Band gap: calculated and measured

demicheleite-(I) (BiSI) (Pnma): calculated: HSE06 2.48 eV; r²SCAN 2.17 eV; BEEF-vdW 1.92 eV; HSE06+D3(BJ) 2.58 eV; LDA 1.58 eV | measured: 1.63 eV (band-edge photoluminescence peak at room temperature); 1.58 eV (optical gap, light polarised E perpendicular to c)
shandite-type Ni3Sn2S2: calculated: HSE06 0.00 eV; PBEsol 0.00 eV; r2SCAN+rVV10 0.00 eV; PBE 0.00 eV; r²SCAN 0.00 eV | measured: 0 eV (metallic, no gap)
C4H4N6O5 (P21/c): calculated: r2SCAN+D3(BJ) 1.53 eV; HSE06+D3 2.44 eV; rVV10 1.18 eV; MS-B86bl 1.57 eV; LDA 1.34 eV | measured: 2.45 eV (optical gap, 295 K, optical absorption edge)
GdRh3B (Pm-3m): calculated: LDA 0.00 eV; PBE+U 0.00 eV; PBE 0.00 eV; r²SCAN 0.00 eV; PBEsol 0.00 eV | measured: 0 eV (metallic, no gap)
Na6CdS4 (P63mc): calculated: r²SCAN 2.59 eV; HSE06 3.03 eV; SOGGA 1.91 eV; PBEsol 1.94 eV | measured: 2.92 eV (diffuse reflectance)
C15 LaMg2: calculated: AM05 0.00 eV; HSE06 0.00 eV; PBE 0.00 eV; PBEsol 0.00 eV; r²SCAN 0.00 eV | measured: 0 eV (C15, a metal, no gap)
RbCaF3 (Pm-3m): calculated: GW (G0W0 from PBE) 10.06 eV; LDA 6.60 eV; PBEsol 6.48 eV; PBE 6.41 eV; HSE06 8.68 eV | measured: 10.9 eV; 10.8 eV (perovskite, impurity luminescence excitation spectrum)
Zr5Sb3 (P63/mcm): calculated: r²SCAN 0.00 eV; r2SCAN+rVV10 0.00 eV; PBE 0.00 eV | measured: 0 eV (a metal, no gap)